Calculated properties

formula	space group	measured	method	mean atomic volume [Å³/atom]
Cr1 I3 Rb1	C2/m	Cr1 I3 Rb1 (C2): volume 37.65 Å³/atom (diffraction)	DFT (PBEsol)	36.1